DFT results

Q: What does r2SCAN+D3(BJ) give for W3MoS4Te2Se2 [Pm]?
A: The density is 8.042 g/cm³, the mean distance to the nearest neighbour is 2.479 Å, the lattice constant a is 5.678 Å, the lattice constant b is 3.287 Å, the lattice constant c is 13.15 Å and the β of the conventional cell is 90.54 °.

Q: What does PBEsol give for ordered HfSi1.5Ge0.5N4 [Cm]?
A: The density is 7.163 g/cm³, the mean distance to the nearest neighbour is 1.865 Å, the lattice constant a is 10.12 Å, the lattice constant b is 5.827 Å, the lattice constant c is 6.006 Å and the β of the conventional cell is 124.9 °.

Task: estimate the PBEsol result for ordered Ta0.5Nb1.5Mo [P-3m1].
Answer: density 10.84 g/cm³, mean distance to the nearest neighbour 2.752 Å, lattice constant a 4.566 Å, lattice constant c 5.529 Å, mean distance from Ta to its 8 nearest neighbours 2.794 Å and mean distance from Mo to its 8 nearest neighbours 2.781 Å

Task: estimate the rev-vdW-DF2 result for ordered Sn0.5Ge0.5S0.125Se0.625Te0.25 [Pm].
Answer: density 5.706 g/cm³, mean distance to the nearest neighbour 2.665 Å, lattice constant a 9.206 Å, lattice constant b 4.055 Å, lattice constant c 12.18 Å and β of the conventional cell 112.1 °

Task: estimate the PBE+D3(BJ) result for ordered W0.75Mo0.25Te0.5Se1.5 [Pm].
Answer: density 8.802 g/cm³, mean distance to the nearest neighbour 2.575 Å, lattice constant a 6.066 Å, lattice constant b 3.312 Å, lattice constant c 13.06 Å and β of the conventional cell 98.18 °

Task: estimate the PBEsol result for B4N2AsP [Pm].
Answer: density 4.004 g/cm³, mean distance to the nearest neighbour 1.695 Å, mean distance from P to its 4 nearest neighbours 1.893 Å and mean distance from As to its 4 nearest neighbours 1.950 Å

Q: What does PBE give for MnP-type NiSi [Pnma]?
A: The density is 5.892 g/cm³, the mean distance to the nearest neighbour is 2.289 Å, the lattice constant a is 5.200 Å, the lattice constant b is 3.335 Å, the lattice constant c is 5.640 Å and the mean distance from Si to its 6 nearest neighbours is 2.357 Å.
Experiment gives NiSi (Pnma) a density of 5.86 g/cm³ (B31 (MnP type)) and a = 5.173, b = 3.338, c = 5.605 Å (diffraction, on the paper's own axes).

Task: estimate the PBE result for CsPbBrCl2 [P4/mmm].
Answer: density 4.130 g/cm³, mean distance to the nearest neighbour 3.129 Å, lattice constant a 5.724 Å, lattice constant c 6.024 Å, mean distance from Br to its 2 nearest neighbours 3.012 Å and mean distance from Cl to its 2 nearest neighbours 2.862 Å

Q: What does PBE give for ordered CdZnSn0.5Ge0.5O4 [Pmm2]?
A: The density is 6.291 g/cm³, the mean distance to the nearest neighbour is 2.016 Å, the lattice constant a is 3.219 Å, the lattice constant b is 6.189 Å, the lattice constant c is 8.943 Å and the mean distance from Sn to its 6 nearest neighbours is 2.117 Å.

Q: What does PBE give for YAl3PN3 [Cm]?
A: The density is 3.517 g/cm³, the mean distance to the nearest neighbour is 1.992 Å, the lattice constant a is 12.10 Å, the lattice constant b is 3.455 Å, the lattice constant c is 5.858 Å and the β of the conventional cell is 110.6 °.

Q: What does PBEsol give for ordered CoTa1.5Nb1.5S6 [P321]?
A: The density is 6.881 g/cm³, the mean distance to the nearest neighbour is 2.332 Å, the lattice constant a is 5.676 Å, the lattice constant c is 11.46 Å, the mean distance from Ta to its 6 nearest neighbours is 2.459 Å and the mean distance from Nb to its 6 nearest neighbours is 2.462 Å.

Task: estimate the PBEsol result for Cd3HgSTe2Se [Cm].
Answer: density 6.211 g/cm³, mean distance to the nearest neighbour 2.628 Å, lattice constant a 8.817 Å, lattice constant b 8.826 Å, lattice constant c 6.212 Å and β of the conventional cell 90.22 °

Q: What does PBEsol give for ordered Mg0.25Zn0.75GeO3 [C2]?
A: The density is 5.254 g/cm³, the mean distance to the nearest neighbour is 1.807 Å, the lattice constant a is 9.713 Å, the lattice constant b is 9.037 Å, the lattice constant c is 5.182 Å and the β of the conventional cell is 102.3 °.

Task: estimate the PBEsol result for Sr4BiSb [I4mm].
Answer: density 5.081 g/cm³, mean distance to the nearest neighbour 3.363 Å, lattice constant a 5.008 Å, lattice constant c 17.76 Å and mean distance from Sr to its 5 nearest neighbours 3.522 Å

Task: estimate the PBE result for Mg3ZnGe4O12 [C2].
Answer: density 4.537 g/cm³, mean distance to the nearest neighbour 1.822 Å, lattice constant a 9.747 Å, lattice constant b 9.079 Å, lattice constant c 5.232 Å and β of the conventional cell 101.0 °

Q: What does PBEsol give for MgCdCu2O4 [Pm]?
A: The density is 5.534 g/cm³, the mean distance to the nearest neighbour is 1.974 Å, the lattice constant a is 4.938 Å, the lattice constant b is 3.355 Å, the lattice constant c is 5.937 Å and the β of the conventional cell is 90.47 °.

Q: What does PBEsol give for Ni2TaCo6Al3 [Pmm2]?
A: The density is 8.755 g/cm³, the mean distance to the nearest neighbour is 2.438 Å, the lattice constant a is 3.420 Å, the lattice constant b is 3.586 Å, the lattice constant c is 11.33 Å and the mean distance from Ni to its 12 nearest neighbours is 2.512 Å.

Q: What does r2SCAN give for Ca4BiSbO [Cmcm]?
A: The density is 4.603 g/cm³, the mean distance to the nearest neighbour is 2.703 Å, the lattice constant a is 6.673 Å, the lattice constant b is 16.43 Å, the lattice constant c is 6.674 Å and the mean distance from Sb to its 9 nearest neighbours is 3.306 Å.

Task: estimate the PBEsol result for Be2Zn [C2/c].
Answer: density 4.645 g/cm³, mean distance to the nearest neighbour 2.358 Å, lattice constant a 7.315 Å, lattice constant b 4.247 Å, lattice constant c 4.572 Å and β of the conventional cell 122.9 °

Q: What does PBE give for BaSrCuWO6 [I-4]?
A: The density is 7.027 g/cm³, the mean distance to the nearest neighbour is 2.105 Å, the lattice constant a is 5.499 Å, the lattice constant c is 8.881 Å, the mean distance from Sr to its 8 nearest neighbours is 2.732 Å and the mean distance from Ba to its 8 nearest neighbours is 2.789 Å.

Q: What does LDA give for HfTaZr6Si8 [Pm]?
A: The density is 7.059 g/cm³, the mean distance to the nearest neighbour is 2.558 Å, the lattice constant a is 6.827 Å, the lattice constant b is 3.742 Å, the lattice constant c is 10.42 Å and the β of the conventional cell is 90.24 °.

Task: estimate the r2SCAN result for ordered Mg0.5Cd0.5SnSi2O6 [C2].
Answer: density 4.572 g/cm³, mean distance to the nearest neighbour 1.740 Å, lattice constant a 10.34 Å, lattice constant b 9.140 Å, lattice constant c 5.415 Å and β of the conventional cell 105.5 °

Task: estimate the PBE+D3(BJ) result for SeS [C2].
Answer: density 3.860 g/cm³, mean distance to the nearest neighbour 2.260 Å, lattice constant a 11.97 Å, β of the conventional cell 127.0 °, mean distance from Se to its 2 nearest neighbours 2.262 Å and mean distance from S to its 2 nearest neighbours 2.262 Å
As measured, SeS (phase not stated) has a density of 3.2 g/cm³.

Task: estimate the PBEsol result for Sr2ZrPbO6 [Fm-3m].
Answer: density 6.496 g/cm³, mean distance to the nearest neighbour 2.240 Å, lattice constant a 8.351 Å and mean distance from Sr to its 12 nearest neighbours 2.953 Å